Calculated properties

We ran PBEsol on the (100) surface of YRu2Si2 (I4/mmm) (4.1 Å film) and found that its γ_surf is 2.42 J m-2.
When vanadium replacing Zr in PtZrS₂Se₂ (No. 156) (1 of 4 replaced) is calculated with LDA, the D(E) averaged from about 0.4 eV below to about 0.4 eV above E_F is 0.271 states/eV per atom, the spin polarization near E_F is 42.47 %, the total magnetic moment per cell is 1.206 μB and the maximum site-projected spin moment is 1.146 μB.
We ran SevenNet-0 (machine-learned potential) on a neutral N vacancy (V_N) in GaInNAs (No. 156) (pure-element reservoirs, 36-atom supercell) and found that its defect formation enthalpy ΔH_f is 0.30 eV.
When the (110) surface plane of orthorhombic tridymite (SiO₂) (No. 20) (4.4 Å thick film) is calculated with BLYP, the CBM depth below vacuum is 2.52 eV. In the lab, SiO2 (phase not stated) shows an electron affinity of 0.9 eV.
We ran r2SCAN on Sn₄Se₇S (No. 1) and found that its formation energy is -0.40 eV/atom.
We ran PBEsol on Al₄GaAs₄P (No. 82) and found that its computed band gap is 1.33 eV.
When Ca₃SiN (No. 221) is calculated with LDA, the D(E) averaged from about 0.4 eV below to about 0.4 eV above E_F is 0.704 states/eV per atom, the arithmetic mean of the Voigt and Reuss shear moduli is 44.92 GPa, the aggregate Young's modulus Y (VRH) is 110.5 GPa, the elastic stiffness constant C11 is 126.2 GPa, the elastic stiffness constant C12 is 38.92 GPa and the elastic stiffness constant C44 is 45.82 GPa.
When RuTaZr₂O₈ (No. 44) is calculated with PBEsol (remark: doubtful: the cell and its end members may not have kept one structure), the E_mix (ref. ZrRuO₄ and ZrTaO₄, both I41md) is -91.38 meV atom⁻¹.
We ran PBE on WSiC₂ (No. 156) and found that its D(E) averaged from about 0.4 eV below to about 0.4 eV above E_F is 0.339 states/eV per atom.
We ran PW91 on Sr3ZrHfSnO9 (Amm2) and found that its effective mass of electrons is 0.47 m₀.
We ran HSE06@PBE on the (0001) surface of alpha-Ga2O3 (R-3c) (11.2 Å film) and found that its CBM depth below vacuum is 3.66 eV. When Ga2O3 (C2/m) is measured, the electron affinity is 4 eV (approximate).
When ZnMgSi₂O₆ (No. 146) is calculated with PBE+U (remark: doubtful: it includes the strain energy of another functional's geometry), the E_mix (ref. ZnSiO₃ and MgSiO₃, both R32) is -8.054 meV atom⁻¹.
We ran rev-vdW-DF2 on MoSeTe (No. 164) and found that its unit cell dimension a is 3.418 Å, its c lattice constant is 13.56 Å, its density is 7.324 g/cm^3, its average distance from each atom to its closest neighbor is 2.610 Å and its average interlayer spacing is 6.778 Å.
When the (112̄0) surface plane of Al₅Ni₂ (No. 166) (7.1 Å thick film) is calculated with r2SCAN (remark: doubtful: it includes the strain energy of another functional's geometry), the γ_surf is 1.45 J m-2.
When the (110) surface plane of zincblende ZnTe (13.1 Å thick film) is calculated with PBEsol, the CBM depth below vacuum is 3.54 eV. When ZnTe (F-43m) is measured, the electron affinity is 3.53 eV.
We ran PET-OMat-S (machine-learned potential) on the (001) surface plane of rocksalt TiN (No. 225) (10.6 Å thick film) and found that its γ_surf is 1.13 J m-2.